DFT results

SevenNet-0 (machine-learned potential) gives triclinic ordered Hf₀.₇₅Zr₀.₂₅O₂ (P1, #1) a volume of 11.8 Å³ per atom. GGA-PBE gives cubic ordered Si₀.₇₅Ge₀.₂₅C (Pm3̄m, #221) a volume of 8.9 Å³ per atom. SevenNet-0 (machine-learned potential) predicts that ilmenite ZnSnO₃ has a volume of 11.9 Å³ per atom. PBE+D3(BJ) gives monoclinic ordered Al₀.₅Ga₀.₅Cl₃ (C2, #5) a volume of 22.8 Å³ per atom. PET-MAD-S 1.6 (machine-learned potential) predicts that δ-AuSn (P63/mmc) has a volume of 23.0 Å³ per atom. In the lab, it shows a volume of 22.35 Å³/atom (diffraction). GGA-PBEsol gives triclinic ReMoP₂As₂ (P1, #1) a volume of 15.4 Å³ per atom. rev-vdW-DF2 gives monoclinic Al₂GaNb₃N₈ (aluminum gallium niobium nitride) (Pm, #6) a volume of 13.8 Å³ per atom. MACE-MPA-0 (machine-learned potential) gives tetragonal Na₂LiTlTe₃ (sodium lithium thallium telluride) (P4/mmm, #123) a volume of 35.0 Å³ per atom. MACE-MPA-0 (machine-learned potential) predicts that orthorhombic In₃AsSb₂ (Imm2, #44) has a volume of 33.9 Å³ per atom. PET-OMat-S+D3(BJ) (machine-learned potential) predicts that Sb2Se2Te (Cm) has a volume of 28.0 Å³ per atom. As measured, Sb2Se2Te (R3m) has a volume of 28.79 Å³/atom (diffraction). PET-OMAD-S (machine-learned potential) gives Pt2Mo-type VNi2 (Immm) a volume of 11.0 Å³ per atom. Experiment gives VNi2 (Immm) a volume of 11.57 Å³/atom (diffraction). GGA-PBE gives monoclinic Sb₂AsPO₁₀ (C2, #5) a volume of 13.4 Å³ per atom. SevenNet-l3i5 (machine-learned potential) gives triclinic TiTa₂NbC₄ (titanium tantalum niobium carbide) (P1̄, #2) a volume of 11.1 Å³ per atom. DFT-LDA predicts that 3R-TaS2 (R3m) has a volume of 18.2 Å³ per atom. As measured, TaS2 (Fmm2) has a volume of 35.06 Å³/atom (diffraction). GGA-PBE gives cubic CuRh₃ intermetallic (Pm3̄m, #221) a volume of 13.8 Å³ per atom. GGA-PBE gives Cd4S3Se (Cm) a volume of 26.8 Å³ per atom.